Calculated properties

When wurtzite CdS [P63mc] (+2% biaxial strain in the (0001) plane) is calculated with HSE06@PBE, the theoretical band gap is 2.1 eV. In the lab, unstrained CdS (P63mc) shows a band gap of 2.42 eV.
When MgPbO₃ [R3c] is calculated with GW (G0W0 from PBE), the theoretical band gap is 1.5 eV.
When K₄ZnAsP [R3m] (under uniaxial strain of +3% in the [11-20] direction) is calculated with r²SCAN, the theoretical band gap is 1.2 eV.
We ran HSE06@PBE on Ga₃Al₂P₅ [Cm] (under uniaxial strain of -2% in the [100] direction) and found that its theoretical band gap is 2.0 eV.
We ran GW (G0W0 from PBE) on B1 lead sulfide and found that its theoretical band gap is 0.6 eV. Experiment gives it a band gap of 0.4 eV (bulk).
When cubic barium zirconate is calculated with PBE, the theoretical band gap is 3.1 eV. When it is measured, the band gap is 5.3 eV (cubic perovskite).
When CoAg₃Cu₂Sn₆ [P-3m1] is calculated with WC, the theoretical band gap is 0.0 eV.
When Ba₂ZrTiO₆ [P4/mmm] is calculated with PBE0 (remark: doubtful: the step to a band edge, which was taken from another method's bands, may not hold here), the theoretical band gap is 4.4 eV. In the lab, Ba2ZrTiO6 (alloy, Pm-3m) shows a band gap of 3.3 eV (diffuse reflectance).
We ran PBE0@PBE on GaAlO₃ [Cm] (+0.75% (001) biaxial strain) and found that its theoretical band gap is 5.6 eV. In the lab, GaAlO3 (alloy, R-3c) shows a band gap of 6.45 eV (film, XPS energy-loss onset).
When wurtzite cadmium selenide is calculated with PBE+D3(BJ), the theoretical band gap is 0.6 eV. In experiments on it, the band gap is 1.74 eV (300 K).
We ran PBEsol on CsHgAs₃O₆ [R3] and found that its theoretical band gap is 1.5 eV.
When ZnCdGaAl3O8 [R3m] (+1.5% biaxial strain in the (0001) plane) is calculated with HSE06@PBE, the theoretical band gap is 4.4 eV.
We ran HSE06 on wurtzite gallium nitride and found that its theoretical band gap is 3.0 eV. When it is measured, the band gap is 3.4 eV (wurtzite, optical).
When monoclinic tantalum ditelluride [C2/m] (under uniaxial strain of -2% in the [100] direction) is calculated with LDA, the theoretical band gap is 0.0 eV. As measured, unstrained TaTe2 (C2/m) has a band gap of 0 eV (metallic, no gap).
When Sr₂RuNbO₆ [P4/mmm] (+3% (001) biaxial strain) is calculated with SCAN, the theoretical band gap is 0.0 eV.
We ran PBEsol+D3 on NaLuS2 [R-3m] (+1.2% shear strain between [1-100] and [11-20]) and found that its theoretical band gap is 1.9 eV.
We ran GW (G0W0 from PBE) on GeSi₃ [P-4m2] and found that its theoretical band gap is 0.9 eV.
We ran r²SCAN+D3(BJ) on RbPbI2Br [Pmmm] (at 1.5 GPa, started as Pmmm) and found that its theoretical band gap is 2.4 eV.
We ran HSEsol on WMoBi₂Cl₂ [P-6m2] and found that its theoretical band gap is 0.0 eV.
When Ta₂Nb₂AsP₃ [C2] (under uniaxial strain of -1% in the [010] direction) is calculated with PBE, the theoretical band gap is 0.0 eV.
We ran AM05 on lutetium chromite [Pnma] (remark: not the ground state) and found that its theoretical band gap is 1.0 eV.
We ran HSE03 on ScAl3C3 [P63/mmc] (remark: doubtful: the step to a band edge, which was taken from another method's bands, may not hold here) and found that its theoretical band gap is 0.6 eV.
We ran r²SCAN+rVV10 on Cs2HfCl6 [Fm-3m] and found that its theoretical band gap is 4.6 eV. In experiments on Cs2HfCl6 (Fm-3m), the optical gap is 5.6 eV (powder, photoluminescence excitation maximum of the intrinsic 375 nm emission).
We ran HSE03 on a sheet of molybdenum diselenide (-0.5% uniaxial strain along the shortest lattice vector) and found that its theoretical band gap is 1.8 eV.